Simulation summary

- SrZrN2 [R-3m], -2.4% biaxial strain in the (0001) plane: LDA average volume per atom 13.4 Å^3/atom
- ordered CdSn0.5Ge0.5O3 [R3], on the lattice of Zn2SnGeO6: B3LYP theoretical bandgap 3.42 eV
- Pb6OTe5 [C2/m], -2.4% biaxial strain in the (001) plane: PBE average volume per atom 32.0 Å^3/atom
- CuPt-ordered GaP0.5As0.5 [R3m], -1.5% biaxial strain in the (11-20) plane: GFN1-xTB (tight binding) average volume per atom 22.7 Å^3/atom
- Pb6C5Ge [P3m1]: LDA density of states N(E) averaged over approximately E_F ± 0.4 eV 0.227 states/eV per atom
- zinc-blende ZnTe: rSCAN average volume per atom 28.6 Å^3/atom [measured: volume = 28.08 Å³/atom (diffraction)]
- Ti3VC2N2 [R-3m]: PBE ΔH_f -1.23 eV/atom
- Sb2STe2 [R3m]: GW (G₀W₀@PBE) theoretical bandgap 0.60 eV
- TaSiC2 [P63mc]: PET-MAD-S 1.6 (machine-learned potential) Voigt–Reuss–Hill shear modulus 93.31 GPa, Young's modulus (Voigt–Reuss–Hill average) 243.3 GPa, stiffness matrix element C11 352.4 GPa, stiffness matrix element C12 94.58 GPa, stiffness matrix element C13 161.1 GPa, stiffness matrix element C33 323.6 GPa
- PdPtCo2O4 [C2/m], +3% biaxial strain in the (100) plane, other dimensions held: PBEsol ⟨d_NN⟩ 1.938 angstrom, shortest Co–neighbor distance in the first coordination shell 1.913 angstrom, longest Co–neighbour distance in the first coordination sphere 1.925 angstrom
- Y3AlO6 [Cm]: PBEsol theoretical direct band gap 3.208 eV
- LaSc2S4Br [P4/mmm]: MACE-MPA-0 (machine-learned potential) Voigt–Reuss–Hill shear modulus 15.55 GPa, Young's modulus (Voigt–Reuss–Hill average) 42.53 GPa, stiffness matrix element C11 87.00 GPa, stiffness matrix element C12 59.57 GPa, stiffness matrix element C13 29.89 GPa, stiffness matrix element C33 76.78 GPa
- TiWN2 [R-3m], on the lattice of TiNbN2: PBE minimum optical phonon frequency ω_min at the Γ point (imaginary modes negative) 97.99 cm^-1
- ordered Sr0.5Ca0.5TiO3 [P4mm], +3.6% biaxial strain in the (001) plane: PBEsol a 3.995 angstrom, c lattice constant 7.607 angstrom, volumetric mass density 4.369 g/cm3, ⟨d_NN⟩ 2.096 angstrom, shortest Sr–neighbor distance in the first coordination shell 2.753 angstrom, out-of-plane strain ε_⊥ for the (001) orientation -2.953 %
- Ge2ZrSnO6 [P4/mmm]: LDA theoretical bandgap 1.59 eV
- SrLaGaO4 (strontium lanthanum gallate) [I4mm], +2% uniaxial strain along [110]: PBEsol (remark: without LO-TO splitting) highest optical phonon frequency at Γ 631 cm^-1 [measured: unstrained SrLaGaO4 (alloy, I4/mmm): highest zone-centre phonon = 663.2 cm⁻¹ (300 K, infrared reflectance fit)]